Computed values

PbGeF6 [P21/c] (no spin) was studied in PBE0, where its calculated direct band gap equals 7.76 eV and its crystal density equals 5.14 g/cm^3.
Within r²SCAN, ZrCuAu [I4mm, tetragonal] is found to have a mean atomic volume of 17.1 Å³/atom.
Within r²SCAN, Sc₅As₄Te [Immm, orthorhombic] is found to have a particle elongation (Gibbs–Wulff construction) of 1.11, a flatness of the equilibrium crystal shape of 1.024, a percentage area of the main crystallographic form in the equilibrium habit of 53 %, a surface energy weighted by Wulff facet area fractions of 0.64 J/m², a nanoparticle formation energy (size 5 nm) of -1.428 eV atom⁻¹ and a Wulff shape sphericity Ψ of 0.83.
Cu4GeP8 [I41/a] was studied in r²SCAN+rVV10, where its mean atomic volume equals 16.4 Å³/atom.
Pb5HfTi4O15 [Cm] was studied in r²SCAN, where its bulk modulus B equals 81 GPa.
Within revTPSS, Fe₂Ga₃ [P-3m1, trigonal] is found to have a maximum atomic magnetic moment μ_max of 2.04 μ_B, a Js of 0.00 T, a modulus of the electron spin polarization P(EF) of 0.00 % and a ferromagnetic stabilization energy relative to the lowest competing magnetic order of -14 meV per magnetic atom.
Within HSE, LiInO2 [I41/amd] is found to have a calculated direct band gap of 4.11 eV and a calculated fundamental gap including spin–orbit effects of 3.39 eV. Experimentally, LiInO2 (I41/amd) has a band gap of 4.0 eV (tetragonal, powder, UV-vis diffuse reflectance).
Tm₄Ni₃Ga [Pmm2, orthorhombic] was studied in r²SCAN, where its mean atomic volume equals 19.6 Å³/atom.
Within DD-r²SCANH with spin-orbit coupling, Ag2HgGeS4 [Pc] is found to have a calculated electronic band gap of 1.67 eV.
Within r²SCAN, Ag₂CrO₂ [P-3m1, trigonal] is found to have a formation enthalpy of -1.33 eV atom⁻¹.
Zn₂TiON₂ [Cmc2₁, orthorhombic] was studied in r²SCAN, where its mean atomic volume equals 12.1 Å³/atom.
Within GGA-PBEsol, stannite Cu₂CdSnSe₄ is found to have a formation enthalpy of -0.34 eV atom⁻¹.
The (011) surface of CuSO4 [Pnma] was studied in r²SCAN, where its VBM depth below vacuum equals 7.61 eV.
La₁₂HfNi₂₃Rh₃₆ [P-6m2, hexagonal] was studied in r²SCAN, where its crystal density equals 9.85 g/cm^3, its decomposition energy ΔEd (compound minus competing phases) equals 36 meV/atom, its energy of cohesion equals 5.33 eV atom⁻¹ and its total DOS at the Fermi energy equals 0.91 per eV per atom.
Within r²SCAN, FeCo₅Ga₄ [P4/mmm, tetragonal] is found to have a formation enthalpy of -0.20 eV atom⁻¹.
Interstitial H in Co9Si4B2 [I-42m] was studied in r²SCAN, where its binding energy of a single interstitial H atom equals -0.24 eV, its relaxation volume of one H interstitial equals 2.3 Å³, its ΔM_tot of the cell on adding one H atom equals 0.08 μ_B and its net moment loss −ΔM on addition of one H atom equals -0.08 μ_B.